Simulation summary

1. AlAu5P (P4/mmm): PET-OMat-S (machine-learned potential) bulk elastic modulus 114 GPa
2. orthorhombic CdP2: MVS theoretical smallest direct gap 2.057 eV [expt.: CdP2 (P43212): band gap 2.02 eV (single crystal, 293 K)]